DFT results

Within r²SCAN, Co5Rh (Pmm2) (on the lattice of Ru5Rh) is found to have a total magnetic moment per atom of 1.79 μ_B/atom.

Within MACE-MPA-0 (machine-learned potential), Fe2Mn (C2/m, #12) (remark: doubtful) is found to have a bulk modulus of 122 GPa.

K4P3 (Cmcm) was studied in PBE, where its calculated density equals 1.911 g/cm³, its mean nearest-neighbour distance equals 2.851 Å, its unit-cell edge length a equals 4.996 Å, its length of lattice vector b equals 11.47 Å, its c equals 15.12 Å and its P-site bond distance averaged over the first neighbor shell equals 2.197 Å. As measured, K4P3 (Cmcm) has a = 5.049, b = 11.197, c = 14.788 Å (diffraction, on the paper's own axes).

Within LDA, Ge2Al2Se5 (P-3m1) is found to have a min. optical phonon freq. at Γ (imag. as negative) of -38.58 cm-1.

As4Ga5Sb (R3m, #160) (ε_[0001] = -1.2%, uniaxial) was studied in PBEsol, where its V/N equals 23.7 Å³ per atom.

Within MACE-MPA-0 (machine-learned potential), SnZn3Hf4O12 (Im-3) is found to have a longitudinal sound speed in the polycrystalline material of 5.968 km s⁻¹, a shear sound speed (polycrystalline) of 3.101 km s⁻¹ and a θD from the mean sound velocity of 449.2 K.

Within MACE-MPA-0 (machine-learned potential), GaInO6Sc2 (R3, #146) (ε_biax = -0.75% in the (10-10) plane) is found to have a V/N of 11.7 Å³ per atom.

Within SCAN, CrSi (P6_3/mmc, #194) (remark: doubtful: it includes the strain energy of another functional's geometry) is found to have an energy per atom referenced to the P213 structure of 674.6 meV atom⁻¹.

cubic BaCl2 (Fm-3m, #225) (ε_[001] = -0.75%, uniaxial) was studied in r²SCAN, where its me* equals 0.41 mₑ.

AlZn (Cm, #8) (ε_biax = -0.5% in the (001) plane) was studied in PBEsol, where its theoretical Eg equals 0.00 eV.

TiNbC2 (R-3m) was studied in LDA, where its average DOS within approximately ±0.2 eV of the Fermi level equals 0.320 states/eV per atom.

PbSiSn2 (P-4m2, #115) was studied in PET-MAD-S 1.6 (machine-learned potential), where its arithmetic mean of the Voigt and Reuss shear moduli equals 19.59 GPa, its Hill-averaged Young's modulus equals 51.23 GPa, its elastic modulus C11 equals 75.08 GPa, its elastic modulus C12 equals 26.26 GPa, its elastic modulus C13 equals 34.69 GPa and its elastic modulus C33 equals 58.98 GPa.

Within PBE, HgPbS2 (R-3m, #166) is found to have a calculated density of 8.103 g/cm³, a mean nearest-neighbour distance of 2.858 Å, a unit-cell edge length a of 4.116 Å, a c of 19.77 Å and an average distance from the Hg site to its 6 nearest neighbors of 2.822 Å.

Within PBEsol+D3(BJ), zinc-blende GaP is found to have a V/N of 19.6 Å³ per atom. In experiments on GaP (F-43m), the volume is 20.24 Å³/atom (diffraction).

An atomically thin sheet of I2Mg was studied in vdW-DF-C09, where its ionisation energy equals 5.95 eV.

Within PBE+U, Ag3CsGd2Se5 (Cmcm, #63) is found to have a formation enthalpy of -1.34 eV/atom.